{"formula": "aluminium sulfide (Al2S3)", "sg": "No. 156", "xc": "r²SCAN+D3(BJ)", "atomic volume [Å3/atom]": 19.4}
{"formula": "Mo4NbPt2Ru", "sg": "No. 115", "xc": "DFT-HSE06", "atomic volume [Å3/atom]": 15.4}
{"formula": "Fe2MnPt", "sg": "No. 166", "xc": "rev-vdW-DF2", "remark": "not the ground state", "calculated band-gap energy [eV]": 0.00}
{"formula": "CoGeTa", "sg": "No. 129", "xc": "DFT-HSE06", "atomic volume [Å3/atom]": 13.8}
{"formula": "ClP3", "sg": "No. 36", "xc": "DFT (LDA)", "atomic volume [Å3/atom]": 18.9}
{"formula": "rock-salt BaTe", "sg": "Fm-3m", "xc": "DFT-r2SCAN", "length of lattice vector a [angstrom]": 7.062, "theoretical density [g/cm³]": 4.997, "mean nearest-neighbour distance [angstrom]": 3.531, "average distance from Te to its 6 nearest neighbors [angstrom]": 3.531, "experiment": "a = 7 Å (cF8), density = 5.13 g/cm³ (298 K)"}
{"formula": "F6GaV", "sg": "No. 148", "case": "(0001) in-plane biaxial strain of +2.25%", "xc": "DFT-PBEsol", "largest single-site spin moment (m_max) [μB]": 1.614, "total energy per atom referenced to zero strain [meV atom⁻¹]": 1.513, "average in-plane normal stress (+ tensile, − compressive) [GPa]": 0.858}
{"formula": "Hg2MgSTe2", "sg": "No. 156", "xc": "DFT-r2SCAN", "lowest Γ-point phonon frequency excluding acoustic modes (imaginary reported as negative) [cm⁻¹]": 17.93, "mean κ_lat (T = 300 K) [W/m-K]": 0.880, "lattice thermal conductivity κ_⊥ (normal to c) at 300 K [W/m-K]": 1.104, "average lattice thermal conductivity of the isotopically pure crystal at 300 K [W/m-K]": 0.885}
{"formula": "Ge3Se2Te", "sg": "No. 15", "xc": "PET-MAD-S 1.6 (machine-learned potential)", "atomic volume [Å3/atom]": 24.0}
{"formula": "Ba3Ge2O14SbSc3", "sg": "No. 150", "xc": "SevenNet-l3i5+D3(BJ) (machine-learned potential)", "enthalpy of formation [eV atom⁻¹]": -2.72}
{"formula": "BaNNbO2", "sg": "No. 99", "xc": "DFT-r2SCAN", "modulus of rigidity (Hill average) [GPa]": 68.19, "isotropic Young's modulus in the Voigt–Reuss–Hill (VRH) scheme [GPa]": 168.8, "C11 [GPa]": 293.8, "C12 [GPa]": 109.0, "C13 [GPa]": 82.56}
{"formula": "high-pressure clinoenstatite (MgSiO3)", "sg": "C2/c", "case": "-1.5% biaxial strain in the (001) plane", "xc": "DFT-HSE06", "largest O–ligand distance in the first coordination shell [angstrom]": 1.676, "perpendicular strain ε_⊥ along the (001) normal [%]": 0.535}
{"formula": "1T-hafnium disulphide", "case": "-3% uniaxial deformation along [11-20]", "xc": "r²SCAN+D3(BJ)", "lowest Γ-point phonon frequency excluding acoustic modes (imaginary reported as negative) [cm⁻¹]": 157.2, "mean κ_lat (T = 300 K) [W/m-K]": 14.84, "lattice thermal conductivity κ_⊥ (normal to c) at 300 K [W/m-K]": 20.76, "lattice thermal conductivity in the c direction at 300 K [W/m-K]": 3.014, "average lattice thermal conductivity of the isotopically pure crystal at 300 K [W/m-K]": 14.96}
{"formula": "PTeY2", "sg": "No. 166", "xc": "DFT-r2SCAN", "atomic volume [Å3/atom]": 25.9}
{"formula": "BeHgS3Zn", "sg": "No. 44", "case": "(100) in-plane biaxial strain of +0.75%", "xc": "DFT-PBEsol", "lowest Γ-point phonon frequency excluding acoustic modes (imaginary reported as negative) [cm⁻¹]": 38.52}
{"formula": "SrAg2Y", "sg": "Fm-3m", "xc": "DFT (LDA)", "enthalpy of formation [eV atom⁻¹]": -0.23}
{"formula": "Cr3Si-type Mo3Sn", "xc": "DFT-r2SCAN", "compression modulus [GPa]": 231}
{"formula": "Ru3V2Zn", "sg": "No. 123", "case": "uniaxial ε_[001] = -2.4%, ε_⊥ = 0", "xc": "DFT-r2SCAN", "electronic DOS in a window of about ±0.2 eV centered on the Fermi energy [states/eV per atom]": 0.627, "total energy per atom referenced to zero strain [meV atom⁻¹]": 9.129, "uniaxial stress (tension positive) [GPa]": -9.354}
{"formula": "AlCu2Rh", "sg": "No. 123", "xc": "MACE-MPA-0 (machine-learned potential)", "compression modulus [GPa]": 172}
{"formula": "ordered LiI0.25Cl0.25Br0.5", "sg": "No. 82", "xc": "TASK", "conduction-band effective mass [m₀]": 0.55}
{"formula": "AlGeK", "sg": "No. 187", "xc": "PBEsol+D3(BJ)", "enthalpy of formation [eV atom⁻¹]": -0.11}
{"formula": "Ba2BiO6Ta", "sg": "No. 12", "case": "+2% uniaxial deformation along [001]", "xc": "DFT-PBEsol", "calculated smallest valence-to-conduction band gap at the same k-point [eV]": 2.282, "experiment": "Ba2BiO6Ta (R-3): band gap = 3.2 eV (film, 40 nm, optical absorption)"}
{"formula": "Ge3S2Se4", "sg": "P-3m1", "xc": "r²SCAN+rVV10", "enthalpy of formation [eV atom⁻¹]": -0.22}
{"formula": "wurtzite cadmium selenide", "sg": "No. 186", "case": "(10-10) in-plane biaxial strain of -1%", "xc": "B1WC", "calculated band-gap energy [eV]": 1.45, "experiment": "unstrained CdSe (hexagonal, P63mc): band gap = 1.7 eV"}
{"formula": "AgCdCuS3SeSn", "sg": "No. 1", "xc": "HISS", "calculated smallest valence-to-conduction band gap at the same k-point [eV]": 1.686}
{"formula": "WMnMoAl", "sg": "F-43m", "xc": "DFT-HSE06", "net magnetic moment μ [μB/atom]": 0.97}
{"formula": "Cu5SSc", "sg": "No. 123", "xc": "DFT-HSE06", "calculated band-gap energy [eV]": 0.00}
{"formula": "hexagonal diamond Si", "sg": "P63/mmc", "case": "+1% biaxial strain in the (11-20) plane", "xc": "DFT-HSE06", "perpendicular strain ε_⊥ along the (11-20) normal [%]": -0.438}
{"formula": "BiSb2ScSe2Te4", "sg": "No. 6", "xc": "r²SCAN+D3(BJ)", "remark": "without LO-TO splitting", "highest optical phonon frequency at Γ [cm⁻¹]": 232}
{"formula": "Ta2MoIr", "sg": "Fm-3m", "xc": "PET-MAD-S 1.6 (machine-learned potential)", "remark": "without LO-TO splitting", "highest optical phonon frequency at Γ [cm⁻¹]": 206}
{"formula": "Al2S6Sr3", "sg": "No. 139", "xc": "DFT-PBEsol", "remark": "without LO-TO splitting", "highest optical phonon frequency at Γ [cm⁻¹]": 490}
{"formula": "AsSSi", "sg": "No. 2", "case": "uniaxial ε_[100] = +2.4%, ε_⊥ = 0", "xc": "HSE06+D3", "lowest Γ-point phonon frequency excluding acoustic modes (imaginary reported as negative) [cm⁻¹]": 112.4}